First-principles data

Formula, Symmetry, Method, Remark, Heat of formation [eV per atom], experiment
GdNi5, "P6/mmm, No. 191", DFT-PBEsol, -, -0.31, "formation enthalpy = -165 kJ/mol (powder, direct synthesis calorimetry)"
La4Ga3Sn, "Pmm2, No. 25", PET-OMat-S (machine-learned potential), -, -0.65, -
Ga3B2As4Sb, Cm, PET-MAD-S 1.6 (machine-learned potential), -, -0.14, -
SrAu2GeS4, I222, DFT (LDA), -, -0.77, -
Co2Ag3Al2, C2/m, WC, doubtful: it includes the strain energy of another functional's geometry, -0.01, -
epsilon-Mn4N, -, r2SCAN+rVV10, -, -0.25, "formation enthalpy = -30.5 kcal/mol (ε, 298 K)"
Nb6Ga2C, "I4/mmm, No. 139", optPBE-vdW, -, -0.23, -
Zr3TaNb8, R3m, SevenNet-0 (machine-learned potential), -, 0.19, -
TaAg2Al2Ge, I4/mmm, DFT-PBEsol, -, -0.03, -
Y5N, "R-3m, No. 166", DFT (LDA), doubtful: it includes the strain energy of another functional's geometry, -0.71, -
Hg2Be2SeTe3, "P3m1, No. 156", PET-OMat-S (machine-learned potential), -, -0.20, -
TaMnGe, "P-62m, No. 189", DFT-PBEsol, -, -0.34, -
SiC2O4, C2/c, r2SCAN+rVV10, -, -1.17, -
Zr4S5Se2Te, "P3m1, No. 156", rev-vdW-DF2, -, -1.35, -
Mo6AlSi, P4/mmm, DFT-r2SCAN, -, 0.05, -
WOI3, C2/m, MS-PBEl, doubtful: it includes the strain energy of another functional's geometry, -0.54, -
Ti4Mo3, "Cm, No. 8", DFT-PBEsol, -, -0.10, -
MnCo, "Pnma, No. 62", DFT (LDA), doubtful: it includes the strain energy of another functional's geometry, -0.04, -
rosiaite (PbSb2O6), -, rMS-RPBEl, doubtful: it includes the strain energy of another functional's geometry, -1.27, -
Y3CoAg2, P4/mmm, DFT-PBEsol, -, -0.26, -
LaAu2AgGa2, "P-3m1, No. 164", PET-OMat-S (machine-learned potential), -, -0.54, -
ZrPt3Ge2Si2, Pm, AM05, doubtful: it includes the strain energy of another functional's geometry, -0.52, -
VCrIr6, "P4/mmm, No. 123", revTPSS, doubtful: it includes the strain energy of another functional's geometry, -0.34, -
Zr6Al2PN, "C2/m, No. 12", DFT-HSE06, -, -0.97, -
Be3HgS4, "P-43m, No. 215", SCAN, -, -0.89, -
Be2C, Fm-3m, DFT-PBEsol, -, -0.27, formation enthalpy = -117.15 kJ/mol (298.15 K)
La4NbAs2Te, "P2/m, No. 10", DFT-PBEsol, -, -0.72, -
SeO2, "P2_1, No. 4", DFT (LDA), doubtful: it includes the strain energy of another functional's geometry, -0.89, SeO2 (P42/mbc): formation enthalpy = -0.7787 eV/atom (298 K)
TiRuRhIn, "F-43m, No. 216", WC, doubtful: it includes the strain energy of another functional's geometry, -0.57, -
LaAgO, "P4/nmm, No. 129", DFT-PBEsol, -, -2.01, -
Cd2Hg2SSe3, P3m1, DFT-PBEsol, -, -0.37, -
MnCo4Ga3, "Pmmm, No. 47", PET-OMat-S (machine-learned potential), -, -0.24, -